Calculated properties

InSc2BN4 [P3m1] | B3LYP | theoretical energy gap: 2.42 eV
Ga2SeS [P6_3mc], -0.5% equibiaxial strain in (0001) | GW (G₀W₀@PBE) | theoretical energy gap: 2.11 eV
Nd2CuO4 [I4/mmm], +1.5% uniaxial strain along [100] | DFT-PBEsol | theoretical energy gap: 0.00 eV
Zn3S2Se [I-4m2] | DFT-PBEsol | theoretical energy gap: 1.70 eV
HfTiAs2Br2, sheet, +1% biaxial strain in its plane | DFT-HSE06 | theoretical energy gap: 2.13 eV
HfSSe [P3m1], ε_[1-100] = -0.75%, uniaxial | HSE06@PBE | theoretical energy gap: 1.25 eV
GaBAl2N4 [P3m1] | PBE0@PBE | theoretical energy gap: 5.35 eV
S [P3_221] | GW (G₀W₀@PBE) | theoretical energy gap: 3.06 eV [expt.: S (Fddd): band gap 2.65 eV (298 K)]
La2ZnTiO6 [Fm-3m] | DFT-r2SCAN | theoretical energy gap: 2.88 eV [expt.: La2ZnTiO6 (P21/c): band gap 3.9 eV (powder, diffuse reflectance)]
CsAu [Pm-3m], on the lattice of RbAu | DFT (LDA) | theoretical energy gap: 0.46 eV [expt.: unstrained CsAu (Pm-3m): optical gap 2.5 eV (strong excitonic absorption threshold, weaker absorption at lower energies, optical absorption)]
ScTaO4 [Pc] | PBE0 | theoretical energy gap: 5.26 eV
AlPSe4 [I222], with the lattice vectors of AlPS4 | DFT-r2SCAN | theoretical energy gap: 1.25 eV
AuNiSn2 [P-3m1], with the lattice vectors of PdNiSn2 | DFT-PBEsol | theoretical energy gap: 0.00 eV
LaYTa2O8 [C2], -2.4% equibiaxial strain in (100) | HSE06@PBE | theoretical energy gap: 5.88 eV
ScAl3O6 [R3] | HSE03 | theoretical energy gap: 6.88 eV
ScInSe2Te, two-dimensional crystal | DFT-PBE | theoretical energy gap: 0.35 eV
Cu2InAlSe4 [I-4], ε_[100] = -3%, uniaxial | DFT-PBE | theoretical energy gap: 0.29 eV
ScGaAl2N4 [P-42m], +1.6% biaxial strain in (001), no Poisson relaxation | B3LYP | theoretical energy gap: 4.60 eV
WMoS4 [Pm], +0.5% equibiaxial strain in (001) | HSE06@PBE | theoretical energy gap: 1.31 eV [expt.: unstrained WMoS4 (alloy, P63/mmc): band gap 1.4 eV (photoluminescence at ambient conditions)]
MoAg [Cmmm], -0.8% biaxial strain in the (001) plane | DFT (LDA) | theoretical energy gap: 0.00 eV
Ca3SnI8 [P3m1], with the lattice vectors of Pb3SnI8 | HSE06@PBE | theoretical energy gap: 2.70 eV
HfZrTiN3 [Imm2], -3% equibiaxial strain in (001) | DFT-PBEsol | theoretical energy gap: 0.00 eV
Mo2Pt3Pd [Pmm2] | vdW-DF2 | theoretical energy gap: 0.00 eV
YNbO4 [Cmmm] | DFT-r2SCAN | theoretical energy gap: 2.75 eV [expt.: YNbO4 (C2/c): optical gap 4.3 eV (luminescence excitation spectrum)]